| Crystal | Space group | System | Functional | Result | measured |
|---|---|---|---|---|---|
| ZrTi3Si4O16 | C2 | - | r2SCAN | formation energy per atom -3.12 eV atom⁻¹ | - |
| tetradymite (Bi2Te2S) | - | substitutional Si on the S site, 14.3% Si | HSE06+D3(BJ) | calculated maximum bandgap in the neighbourhood of the Fermi energy 0.659 eV; calculated electronic gap between occupied and empty levels 0.000 eV | undoped Bi2Te2S (R-3m): band gap = 0.22 eV (polycrystal, from the Seebeck coefficient against temperature) |
| tetragonal WMo9 | No. 123 | substitutional Ta on the W site, 1 in 4 | r2SCAN | substitutional energy -0.60 eV | - |
| YTaN2O | Pmc21 | - | r2SCAN | reciprocal of the direction-averaged inverse hole effective mass 0.910 m_0; G_Hill 73.52 GPa; isotropic Young's modulus in the Voigt–Reuss–Hill (VRH) scheme 194.5 GPa; νH 0.323; polycrystalline P-wave velocity 5.923 km/s; polycrystalline transverse sound velocity 3.031 km/s | - |
| scheelite-type ScVO4 | I41/a | Ti substituting for V, 1 in 8 | PBEsol | substitutional energy 0.37 eV | - |
| CaYPt2 | Amm2 | (010) surface, 9.6 Å film | r²SCAN+SOC | near-Fermi-level density of states (DOS, window half-width ≈ 0.2 eV) 0.537 states/eV per atom | - |
| NiTeO2 | R-3m | neutral Te-on-Ni antisite, 32-atom cell | r²SCAN+rVV10 | near-Fermi-level density of states (DOS, window half-width ≈ 0.4 eV) 0.172 states/eV per atom; spin polarisation of the electronic states near the Fermi level 3.34 %; maximum atom-resolved spin moment 1.650 μ_B | - |
| Zr2RuZn3 | R-3m | neutral Zn vacancy, 24-atom cell | PBEsol | near-Fermi-level density of states (DOS, window half-width ≈ 0.4 eV) 0.900 states/eV per atom | - |
| trigonal Sc2GeSb2Te7 | No. 164 | substitutional As on the Te site (next to 3 Sc), 1 in 21 | LDA | calculated maximum bandgap in the neighbourhood of the Fermi energy 0.392 eV; calculated electronic gap between occupied and empty levels 0.000 eV | - |
| TiSnPt2Se8 | P3m1 | neutral Sn-on-Pt antisite (site 1 of 2), 36-atom cell | rVV10 | near-Fermi-level density of states (DOS, window half-width ≈ 0.4 eV) 0.293 states/eV per atom | - |
| orthorhombic Ag2GeS3 | No. 36 | substitutional Re on the Ge site, 25% Re | r2SCAN | M_tot per cell 1 μ_B; maximum atom-resolved spin moment 0.502 μ_B | - |
| rhombohedral Cd3ZnS3Te | No. 160 | - | HSE06 | calculated minimum direct band gap 1.789 eV; reciprocal of the direction-averaged inverse hole effective mass 0.356 m_0 | - |